| Formula | Symmetry | Case | Theory | Remark | Result | observed |
|---|---|---|---|---|---|---|
| Ti2CdAu | P4mm | 1 + 1 superlattice | DFT-LDA | - | computed band gap 0.0 eV | - |
| TiTaBi | P4/nmm | - | MS-PBEl | doubtful: the average over energy may be far from the value at the Fermi level itself, and can even change the other way | density of states within about 0.4 eV of the Fermi level 0.693 states/eV per atom | - |
| Zr4CoIr | I422 | - | r²SCAN | - | energy of formation -0.5 eV/atom | - |
| MnVRh2 | P4/mmm | superlattice with a 1 + 1 repeat | GGA-PBEsol | not the ground state | density of states within about 0.4 eV of the Fermi level 1.191 states/eV per atom; spin polarisation near the Fermi level 5.93 %; largest spin moment on one atom 3.221 μB | - |
| NbMoNi6 | P-3m1 | superlattice with a 2 + 2 repeat | r²SCAN+rVV10 | doubtful: it includes the strain energy of another functional's geometry | energy of formation -0.1 eV/atom | - |
| HfLi2Ag2Hg | Cm | - | r²SCAN+SOC | doubtful: it includes the strain energy of another functional's geometry | energy of formation 0.0 eV/atom | - |
| Ca2ZrSiO6 | P4/mmm | superlattice with a 1 + 1 repeat | r²SCAN | doubtful | hole mass (harmonic mean over directions) 1.291 m_e | - |
| SrAuSn2 | Cmcm | - | N12 | - | volume 27 Å³/atom | - |
| ordered Fe2CoSi0.5Ge0.5 | P-4m2 | superlattice with a 1 + 1 repeat | OFR2 | - | density of states within about 0.4 eV of the Fermi level 0.525 states/eV per atom; spin polarisation near the Fermi level 16.36 %; largest spin moment on one atom 2.703 μB | - |
| HfTaMn2 | P4/mmm | - | PBEsol+SOC | - | net moment 0.1 μB/atom | - |
| In3Ga3P4As2 | C222 | superlattice with a 2 + 2 repeat | r²SCAN | - | mean electron mass 0.08 m_e | - |
| LuBiO4 | C2/c | - | GGA-PBEsol | - | hole mass (harmonic mean over directions) 2.497 m_e; shear modulus (Hill average) 57.25 GPa; Young's modulus (Hill average) 151.6 GPa; Poisson's ratio (Hill average) 0.324; longitudinal speed of sound in a polycrystal 4.731 km/s; transverse speed of sound in a polycrystal 2.414 km/s | - |
| TiFe2Ga | P4/mmm | - | GGA-PBEsol | doubtful | spin polarisation near the Fermi level -26.01 % | - |
| MoWRhCo | Pmmm | superlattice with a 2 + 2 repeat | r²SCAN | - | mean distance from Mo to its 12 nearest neighbours 2.683 Å | - |
| Ni4Si | Cmmm | - | RPA@r²SCAN | - | energy of formation -0.1 eV/atom | - |
| TaNbB3 | Amm2 | superlattice with a 1 + 1 repeat | r²SCAN | - | mean distance from Ta to its 7 nearest neighbours 2.421 Å | - |
| Li2RuIrNi2Ga2 | P-4m2 | 2 + 2 superlattice | vdW-DF2 | - | density of states within about 0.4 eV of the Fermi level 0.591 states/eV per atom | - |
| SrAsH | R3m | - | BLYP | - | hole mass (harmonic mean over directions) 0.272 m_e | - |
| YNi2SiGe | Pma2 | superlattice with a 2 + 2 repeat | MACE-MPA-0 (machine-learned potential) | - | shear modulus (Hill average) 53.45 GPa; Young's modulus (Hill average) 139.5 GPa; Poisson's ratio (Hill average) 0.304; longitudinal speed of sound in a polycrystal 5.392 km/s; transverse speed of sound in a polycrystal 2.859 km/s; elastic Debye temperature 380.8 K | - |
| ScCoZn | Imma | - | GGA-PBEsol | - | density of states within about 0.4 eV of the Fermi level 0.864 states/eV per atom | - |
| ordered Zn0.5Cd0.5CN2 | R-3m | superlattice with a 1 + 1 repeat | r²SCAN+D3(BJ) | - | mean electron mass 0.69 m_e | - |
| RuRhCo | Pmm2 | - | r²SCAN | - | density of states within about 0.4 eV of the Fermi level 1.028 states/eV per atom; spin polarisation near the Fermi level -26.62 %; largest spin moment on one atom 2.061 μB | - |
| MgTaPtAu | P4mm | 1 + 1 superlattice | OFR2 | - | density of states within about 0.4 eV of the Fermi level 0.533 states/eV per atom | - |
| TiCo | Pm-3m | - | EAM (force field) | - | volume 14 Å³/atom | - |
| ordered Ba0.5Sr0.5CuSi2 | C2/m | superlattice with a 2 + 2 repeat | r²SCAN | - | energy of formation -0.3 eV/atom | - |
| Ca4Cu3Ag3Ga2 | R-3m | 2 + 2 superlattice | PET-OMat-S (machine-learned potential) | - | volume 20 Å³/atom | - |
| Sr2MnZnO2Se2 | P3m1 | - | GGA-PBEsol | - | largest spin moment on one atom 4.194 μB; median energy of the optical transitions 5.672 eV | - |
| tetragonal SiS2 | I-42d | - | GW (G0W0@r²SCAN) | - | computed band gap 4.7 eV | - |
| 2H-chromium disulfide | - | - | rev-vdW-DF2 | - | energy of formation -0.8 eV/atom | - |
| ordered Mg0.5Cd0.5Se | I-42d | - | HSE | - | energy of formation -1.1 eV/atom | - |
| ordered AlSb0.5As0.5 | Cmmm | superlattice with a 3 + 3 repeat | PBEsol+D3(BJ) | - | median energy of the optical transitions 3.792 eV | - |
| wurtzite zinc(II) oxide | P6_3mc | - | rigid-ion Morse (force field) | - | volume 12 Å³/atom | volume = 11.90 Å³/atom (298 K, diffraction) |